Computed values

orthorhombic BaF2 [Pnma] was studied in DFT-PBEsol, where its static dielectric constant equals 12.2. In experiments on BaF2 (Fm-3m), the static permittivity is 7.32.
Within DFT-PBEsol, In3Ga4P7 [R3m] (-4.5% (0001) biaxial strain) is found to have a lattice constant a of 3.796 Å, a lattice constant c of 70.18 Å, a density of 4.778 g/cm³, a mean distance to the nearest neighbour of 2.366 Å, a shortest distance from P to its first shell of neighbours of 2.330 Å and a longest distance from P to its first shell of neighbours of 2.524 Å.
Within DFT-PBE, niobium mononitride (NbN) [P63mc] is found to have a density of states within about 0.2 eV of the Fermi level of 0.299 states/eV per atom and a mean Fermi velocity of 3.167 10⁵ m/s.
Within PET-OMAD-S (machine-learned potential), RhIrO4 [Cmmm] is found to have a lowest optical phonon at the zone centre (negative if imaginary) of 135.8 cm⁻¹.
Within DFT-r2SCAN, ordered Ge0.75Si0.25 [C2/m] (uniaxially strained by +3% along [001]) is found to have a volume of 22.5 Å³ per atom.
Within PBE0@PBE, Rh2O3(II)-type indium sesquioxide (+0.5% (001) biaxial strain) is found to have a computed band gap of 3.09 eV. In the lab, unstrained In2O3 (bixbyite) shows a band gap of 2.7 eV (approximate, at zone centre, ARPES).
Within DFT-PBEsol, CuVSSe [Pmm2] is found to have a density of states within about 0.2 eV of the Fermi level of 0.412 states/eV per atom, a mean Fermi velocity of 2.542 10⁵ m/s, a spin polarisation near the Fermi level of 99.76 % and a largest spin moment on one atom of 1.817 μB.
Within MACE-MPA-0 (machine-learned potential), Fe3Co4Ni2Si3 [P-3m1] is found to have a bulk modulus of 214 GPa.
Within DFT-PBEsol, Al2BN3 [P63mc] is found to have a computed band gap of 4.22 eV.
Within WC, CoAgAl2 [P4/mmm] ((001) plane strained biaxially by -3%, remaining dimensions unchanged) is found to have a net magnetic moment of 0.11 μB per atom.
Within BKS (force field), α-quartz silicon dioxide [P3221] (+2.25% [0001] uniaxial strain, lateral dimensions fixed) is found to have an energy relative to the unstrained cell of 2.064 meV/atom and a uniaxial stress, positive in tension of 2.255 GPa.
rutile ruthenium oxide (uniaxially strained by -1% along [001]) was studied in DFT-PBEsol, where its density of states within about 0.2 eV of the Fermi level equals 0.579 states/eV per atom, its energy relative to the unstrained cell equals 1.351 meV/atom and its uniaxial stress, positive in tension equals -4.033 GPa.
Within DFT-PBEsol, Mn3Fe3Ga2 [Amm2] (+1.5% biaxial strain in the (010) plane) is found to have a lattice constant a of 4.145 Å, a lattice constant b of 4.997 Å, a lattice constant c of 8.964 Å, a density of 8.438 g/cm³, a mean distance to the nearest neighbour of 2.434 Å and a shortest distance from Mn to its first shell of neighbours of 2.386 Å.
Ta4W4SiCN4 [C222] was studied in DFT-r2SCAN (remark: doubtful: it includes the strain energy of another functional's geometry), where its formation energy equals -0.16 eV per atom.
platinum silicide (PtSi) [F-43m] was studied in DFT-PBE, where its volume equals 20.0 Å³ per atom. In experiments on PtSi (Pnma), the volume is 14.95 Å³/atom (diffraction).
Within PBE+D3, CsRbH2 [R-3m] is found to have a lowest optical phonon at the zone centre (negative if imaginary) of 41.28 cm⁻¹.